Simulation summary

N at the O position in calcite-type nickel carbonate (doped with 16.7% nitrogen) was studied in r²SCAN (remark: not the ground state; doubtful: the moment doesn't fit the electron count, so bands are partly filled on this k-mesh), where its M<sub>tot</sub> per cell equals 4.179 μB and its maximum site-projected spin moment equals 1.589 μB. an epsilon-dititanium nitride(100) slab (space group P4<sub>2</sub>/mnm) (film 5.0 angstroms in thickness) was studied in SevenNet-0 (machine-learned potential), where its E<sub>surf</sub> equals 2.35 J/m². Within PBEsol, SnTiBa<sub>2</sub>O<sub>6</sub> (space group P4/mmm) is found to have a volume per atom of 13.3 Å3/atom. MgAgLiC<sub>2</sub>O<sub>6</sub> (space group P1) was studied in PBE (remark: doubtful: it includes the strain energy of another functional's geometry), where its alloy formation enthalpy from the R-3 parent compounds Ag<sub>2</sub>MgC<sub>2</sub>O<sub>6</sub> and Li<sub>2</sub>MgC<sub>2</sub>O<sub>6</sub> equals 21.39 meV per atom. a PtTiSiGe(100) slab (space group Pmn2<sub>1</sub>) (film 7.3 angstroms in thickness) was studied in PBE, where its workfunction equals 4.37 eV. an alpha-Pd<sub>3</sub>Nb(100) slab (film 3.9 angstroms in thickness) was studied in PBE, where its ⟨d<sub>NN</sub>⟩ equals 2.640 Å, its geometric slab thickness excluding atomic radii equals 2.463 Å and its minimum distance between any two atoms equals 2.600 Å. a zinc-blende cadmium oxide(110) slab (film 10.8 angstroms in thickness) was studied in MACE-MPA-0 (machine-learned potential), where its E<sub>surf</sub> equals 0.71 J/m². In experiments on CdO (Fm-3m), the mean surface energy is 0.5 J/m² (rough surface enthalpy from heat of dissolution of powder, heat of solution calorimetry). Within r²SCAN, a (111)-oriented surface of cesium tin(IV) iodide (Cs<sub>2</sub>SnI<sub>6</sub>) (space group Fm-3m) (film 6.7 angstroms in thickness) (remark: doubtful: it includes the strain energy of another functional's geometry) is found to have an E<sub>surf</sub> of 0.06 J/m². NiLiOS (space group R3m) was studied in PBEsol, where its length of lattice vector a equals 3.043 Å, its cell length c equals 16.50 Å, its mass density equals 4.279 g/cm^3, its ⟨d<sub>NN</sub>⟩ equals 2.055 Å and its minimum distance between any two atoms equals 1.981 Å. a GaNi<sub>2</sub>As(100) slab (space group Pmn2<sub>1</sub>) (film 3.5 angstroms in thickness) was studied in PBEsol (remark: doubtful: it includes the strain energy of another functional's geometry), where its E<sub>surf</sub> equals 1.32 J/m². Within PBEsol, Zn substituting for Al in beta-LiAl (space group Fd-3m) (6.25% Zn) (remark: doubtful) is found to have a DOS within ~0.4 eV of E<sub>F</sub> of 0.141 states/eV per atom. Within PBEsol, O at the N position in scandium nitride (ScN) (space group I4/mmm) (-1% biaxial strain in the (001) plane, 1/16 doping) is found to have a DOS within ~0.4 eV of E<sub>F</sub> of 0.069 states/eV per atom. Within PBEsol, PdSe (space group P63/mmc) (remark: doubtful) is found to have an average band velocity magnitude at E<sub>F</sub> of 4.697 10⁵ m/s. Within r²SCAN, Au2P3 (space group C2/m) is found to have a length of lattice vector a of 5.888 Å, a unit cell dimension b of 14.44 Å, a cell length c of 4.729 Å, a mass density of 8.440 g/cm^3, a ⟨d<sub>NN</sub>⟩ of 2.262 Å and an angle β between the conventional lattice vectors a and c of 107.6 deg. In experiments on it, a = 5.863, b = 14.439, c = 4.674 Å (X-ray diffraction, on the paper's own axes). Cd at the B position in calcite-type gallium borate (1 out of 8) was studied in HSE06, where its calculated max. energy gap near E<sub>F</sub> equals 3.638 eV, its calculated occupied-unoccupied gap equals 0.000 eV, its M<sub>tot</sub> per cell equals 1 μB and its maximum site-projected spin moment equals 0.224 μB. Co at the Ti position in TiNaO<sub>2</sub> (space group R3m) (1 out of 7) was studied in r2SCAN+rVV10, where its ΔE<sub>sub</sub> equals 2.26 eV.